Calculated properties

With PBE, we obtain for tetragonal OsNi₂WTa₄ in P4mm a volume per atom of 15.6 Å^3/atom.
With r²SCAN, we obtain for orthorhombic BeCaH₄ in Cmcm a volume per atom of 10.6 Å^3/atom.
Calculations on cubic BiNi₂Lu in Fm3̄m with r²SCAN yield a volume per atom of 17.0 Å^3/atom.
Calculations on monoclinic Ta₂SrF₁₂ in P2/m with r2SCAN+rVV10 yield a volume per atom of 16.6 Å^3/atom.
Calculations on tetragonal Ga₅CoSc in P4/mmm with PBE yield a volume per atom of 16.3 Å^3/atom.
Calculations on orthorhombic Ir₁₆Mn₁₀P₃ in Cmmm with r²SCAN yield a volume per atom of 13.7 Å^3/atom.
With r²SCAN, we obtain for orthorhombic ZnPtEr in Pnma a volume per atom of 18.9 Å^3/atom.
With r²SCAN, we obtain for orthorhombic Sn₂InNa in C222₁ a volume per atom of 30.2 Å^3/atom.
Calculations on K3HgI5 in Cmc21 with r2SCAN+rVV10 yield a volume per atom of 44.8 Å^3/atom.
With r²SCAN, we obtain for rhombohedral MoCa₂SrO₆ in R3 (spin-unpolarized) a volume per atom of 14.2 Å^3/atom.
With r²SCAN, we obtain for orthorhombic ThSr₂O₄ in Pbam a volume per atom of 17.1 Å^3/atom.
With r2SCAN+rVV10, we obtain for tetragonal Na₄SiSe₄ in P4₂/nmc a volume per atom of 29.6 Å^3/atom. In experiments on Na4SiSe4 (Pnma), the volume is 25.83 Å³/atom (294 K, diffraction).